Calculated properties

Crystal	Symmetry	System	Method	Remark	Result	experiment
ZrTeS4	P2/m	-	HSE06+D3	without LO-TO splitting	highest phonon wavenumber at q = 0 (without LO–TO splitting) 328 cm-1	-
Sc₅CuS₈	F4̄3m	-	B1WC	-	calculated band-gap energy 2.11 eV	-
PdCu₂	C2/m	at 2 GPa	r2SCAN+D3(BJ)	-	electronic density of states near the Fermi level (within about 0.2 eV) 0.303 states/eV per atom	-
PtNO2F6	Cmmm	at 6 GPa	optPBE-vdW	-	atomic volume 11.5 Å³ per atom	-
BaSrPdAg	Amm2	+1% biaxial strain parallel to (001)	HSE06	-	atomic volume 32.5 Å³ per atom	-
AgCu₂Al	P6̄m2	-	PET-OMAD-S (machine-learned potential)	-	elastic modulus C44 51.31 GPa; Poisson's ratio (Voigt–Reuss–Hill average) 0.318; isotropic aggregate VP 4.892 km/s; S-wave velocity of the polycrystalline material 2.529 km/s; θD^el 352.3 K	-
Sc2ZnHfO6	R3	-	r2SCAN	-	εs 19.8	-
PtPdNi₂Si₂	P4mm	-	rev-vdW-DF2	-	electronic density of states near the Fermi level (within about 0.2 eV) 0.166 states/eV per atom	-
Ta₂VCN₂	Ama2	-	PBEsol+DMFT	-	largest paramagnetic-state d-shell local moment at long times 0.130 μB; maximum equal-time d-shell moment 1.707 μB; quasi-particle mass in units of the bare band mass 1.122	-
CoPt	P4/nmm	-	LDA+SOC	-	net spin moment 0.97 μB/atom	CoPt (L1_0, P4/mmm): saturation moment per atom = 0.95 μB (sample only partially ordered, neutron diffraction)
BaSc₂AgZn	I4mm	-	PBEsol	-	elastic modulus C33 57.30 GPa; elastic modulus C44 16.36 GPa; Poisson's ratio (Voigt–Reuss–Hill average) 0.328; isotropic aggregate VP 3.687 km/s; S-wave velocity of the polycrystalline material 1.863 km/s; θD^el 210.7 K	-
ZrCuGa	F4̄3m	-	vdW-DF-cx	-	atomic volume 17.4 Å³ per atom	-
FrK3F4	Cmmm	-	HISS+SOC	without LO-TO splitting	highest phonon wavenumber at q = 0 (without LO–TO splitting) 278 cm-1	-
Al₄CO₄	Cmc2₁	+1.5% axial strain in the [001] direction	optB88-vdW	-	calculated band-gap energy 3.84 eV	-
SrAgLaIn	P4mm	-	r2SCAN	-	product of resistivity and electron mean free path along the c direction 45.77 10⁻¹⁶ Ω m²	-
SrCaNCl	P6₃mc	-	PET-MAD-S 1.6 (machine-learned potential)	-	bulk modulus K 55 GPa	-
CaNi3Al2	P6/mmm	-	SevenNet-l3i5 (machine-learned potential)	-	ΔEf -0.50 eV/atom	-
Ti₂NbIr	P4₂/mmc	-	HSE06	-	calculated band-gap energy 0.00 eV	-
Mn₂VAl₃	P4/mmm	-	PBEsol	-	net spin moment 0.82 μB/atom	-
Sn₂Hg₂ZnS₅	I4̄m2	-	r2SCAN	-	lowest optical phonon frequency at Γ (imaginary shown as negative) -86.11 cm-1	-
BeHgZnSe3	Imm2	-	PET-OMAD-S (machine-learned potential)	without LO-TO splitting	highest phonon wavenumber at q = 0 (without LO–TO splitting) 484 cm-1	-
Y2Sc3N5	C2/m	-	PET-MAD-S 1.6 (machine-learned potential)	-	atomic volume 12.7 Å³ per atom	-
SrGa₄O₇	C2/c	-0.8% axial strain in the [001] direction	HSE06	-	a 13.52 Å; unit cell dimension b 9.256 Å; lattice parameter c 5.673 Å; density 4.645 g/cm^3; nearest-neighbor distance averaged over all atoms 1.878 Å; shortest O nearest-neighbour distance 1.799 Å	SrGa4O7 (C2/c): a = 13.462, b = 9.22, c = 5.708 Å (powder XRD, on the paper's own axes)
ordered Ta₀.₅Nb₀.₅As₂	Cm	-3% axial strain in the [001] direction	MACE-MPA-0 (machine-learned potential)	-	strain energy 9.350 meV per atom; tension-positive uniaxial stress -5.424 GPa	-